{"compound": "CoGa2Al6", "space_group": "P-62m, No. 189", "method": "SCAN", "cell volume per atom [A^3/atom]": 15.4}
{"compound": "YCuZnAl", "space_group": "R3m, No. 160", "method": "MS2", "cell volume per atom [A^3/atom]": 18.4}
{"compound": "CuAuZnGeSe4", "space_group": "I-4, No. 82", "method": "hybrid DFT (HSE06)", "cell volume per atom [A^3/atom]": 23.4}
{"compound": "CdI2-type HfS2", "system": "P = 4.5 GPa", "method": "r2SCAN+D3(BJ)", "cell volume per atom [A^3/atom]": 20.2}
{"compound": "ZrIr2Ga", "space_group": "I4/mmm, No. 139", "method": "SevenNet-l3i5 (machine-learned potential)", "cell volume per atom [A^3/atom]": 16.1}
{"compound": "Gd3ZrO", "space_group": "P-4m2, No. 115", "system": "-3% axial strain in the [001] direction", "method": "MACE-MPA-0 (machine-learned potential)", "cell volume per atom [A^3/atom]": 23.1}
{"compound": "TiNb2Sb", "space_group": "P42/mmc, No. 131", "method": "r2SCAN+D3(BJ)-ATM+SOC", "cell volume per atom [A^3/atom]": 18.0}
{"compound": "AgCa2GaTe4", "space_group": "I-42m", "method": "hybrid DFT (HSE06)", "cell volume per atom [A^3/atom]": 37.6}
{"compound": "YAgSeS", "space_group": "P3m1", "system": "-1% biaxial strain in the (0001) plane", "method": "DFT (PBEsol)", "cell volume per atom [A^3/atom]": 23.4}
{"compound": "TmBi2O4Br", "space_group": "P4/mmm", "experimental value": "volume 16.95 Å³/atom (diffraction)", "method": "DFT (r2SCAN)", "cell volume per atom [A^3/atom]": 17.2}
{"compound": "CsKAgF5", "space_group": "Pmmm, No. 47", "method": "HSE12s", "remark": "doubtful: it relaxed to a cell whose proportions differ from the given one's by over 8%", "cell volume per atom [A^3/atom]": 20.8}
{"compound": "Zr3NbC2N2", "space_group": "P-6m2", "method": "PET-OMAD-S (machine-learned potential)", "cell volume per atom [A^3/atom]": 11.8}